Simulation summary

Rb₂TeO₄ (space group I4/mmm) by PBEsol (remark: without LO-TO splitting) → highest Γ-point phonon frequency 703 cm⁻¹
ordered Al₀.₈Ga₀.₂ (space group I4/m) by MACE-MPA-0 (machine-learned potential) (remark: without LO-TO splitting) → highest Γ-point phonon frequency 236 cm⁻¹
CsCl-type H₄NF, shear strain of +1.5% between the [110] and [001] directions by SevenNet-0 (machine-learned potential) (remark: without LO-TO splitting) → highest Γ-point phonon frequency 3056 cm⁻¹; vs measured: unstrained H4NF (P63mc): highest zone-centre phonon 2876 cm⁻¹ (powder, Raman spectroscopy)
SnPb₄Se₂Te₃ (space group R3m), (0001)-plane biaxial strain: -4.5%, cell clamped out of plane by r²SCAN (remark: without LO-TO splitting) → highest Γ-point phonon frequency 158 cm⁻¹
WSe₃ (space group Im3̄), biaxially strained by -3% in the (001) plane by r²SCAN (remark: without LO-TO splitting) → highest Γ-point phonon frequency 295 cm⁻¹
Ta3CuZn2 (space group P4/mmm) by PBEsol (remark: without LO-TO splitting) → highest Γ-point phonon frequency 234 cm⁻¹
NbAl2Mn3 (space group P4/mmm) by HSE06 (remark: without LO-TO splitting) → highest Γ-point phonon frequency 274 cm⁻¹
InPd₄Lu (space group F4̄3m), in the unit cell of LuCu₄In by PBEsol (remark: without LO-TO splitting) → highest Γ-point phonon frequency 419 cm⁻¹
Au₂LaSi₂ (space group I4/mmm) by HSE06 (remark: without LO-TO splitting) → highest Γ-point phonon frequency 418 cm⁻¹
MoGe2C3 (space group P3m1), on the lattice of MoSi2C3 by r²SCAN (remark: without LO-TO splitting) → highest Γ-point phonon frequency 824 cm⁻¹
Ga₄GeBi₂Se (space group I4̄2m) by PBEsol (remark: without LO-TO splitting) → highest Γ-point phonon frequency 241 cm⁻¹
NiRh₂W (space group I4/mmm) by HSE06 (remark: without LO-TO splitting) → highest Γ-point phonon frequency 242 cm⁻¹
TiBaF₆ (space group R3̄m) by r²SCAN (remark: without LO-TO splitting) → highest Γ-point phonon frequency 618 cm⁻¹
Au₂BaBAs (space group I4mm) by HSE06 (remark: without LO-TO splitting) → highest Γ-point phonon frequency 695 cm⁻¹
Ni₄Sr₃BaSi₄ (space group I4mm), under 3 GPa pressure by PBEsol (remark: without LO-TO splitting) → highest Γ-point phonon frequency 345 cm⁻¹
ZrKCs₂OBr₅ (space group I4mm) by HSE06 (remark: without LO-TO splitting) → highest Γ-point phonon frequency 859 cm⁻¹
CdInF₃ (space group Pm3̄m) by vdW-DF-cx (remark: without LO-TO splitting) → highest Γ-point phonon frequency 453 cm⁻¹
Pd₃Ca₂Si (space group R3̄m) by MACE-MPA-0 (machine-learned potential) (remark: without LO-TO splitting) → highest Γ-point phonon frequency 256 cm⁻¹
Rh3P3I5Cl (space group P31m) by vdW-DF2 (remark: without LO-TO splitting) → highest Γ-point phonon frequency 376 cm⁻¹
ZrCu₂RbKTe₄ (space group P2) by r²SCAN (remark: without LO-TO splitting) → highest Γ-point phonon frequency 246 cm⁻¹
ReHf₂S₃Te₃ (space group P3m1) by rVV10 (remark: without LO-TO splitting) → highest Γ-point phonon frequency 298 cm⁻¹
Al₂CaSe₄ (space group I422) by LDA (remark: without LO-TO splitting) → highest Γ-point phonon frequency 420 cm⁻¹
Ga₂Cu₂ScY (space group P3̄m1), under 3 GPa pressure by HSE06 (remark: without LO-TO splitting) → highest Γ-point phonon frequency 247 cm⁻¹
PbSr₂O₄ (space group P2₁/m) by r²SCAN (remark: without LO-TO splitting) → highest Γ-point phonon frequency 644 cm⁻¹
Cu₃Rh (space group Cmmm) by PBEsol (remark: without LO-TO splitting) → highest Γ-point phonon frequency 280 cm⁻¹
SrNi2In2 (space group I4/mmm) by HSEsol (remark: without LO-TO splitting) → highest Γ-point phonon frequency 191 cm⁻¹
AlGa₂In₂N₅ (space group R3m) by PET-OMat-S (machine-learned potential) (remark: without LO-TO splitting) → highest Γ-point phonon frequency 730 cm⁻¹
BeMgGe₂P₄ (space group I4̄), biaxially strained by -3.6% in the (001) plane by PBEsol (remark: without LO-TO splitting) → highest Γ-point phonon frequency 584 cm⁻¹
Ga₂MgGeO₆ (space group R3), in the unit cell of MgGa₂SnO₆ by r²SCAN+D3(BJ) (remark: without LO-TO splitting) → highest Γ-point phonon frequency 640 cm⁻¹
D03 GaFe₃, under 2 GPa pressure by LDA (remark: without LO-TO splitting) → highest Γ-point phonon frequency 290 cm⁻¹
CuO (space group R3m) by PET-OMAD-S (machine-learned potential) (remark: without LO-TO splitting) → highest Γ-point phonon frequency 444 cm⁻¹; vs measured: CuO (monoclinic tenorite, C2/c): highest zone-centre phonon 633.5 cm⁻¹ (powder, in situ Raman)
SnTaTiSe₆ (space group P3m1) by r²SCAN+D3(BJ) (remark: without LO-TO splitting) → highest Γ-point phonon frequency 301 cm⁻¹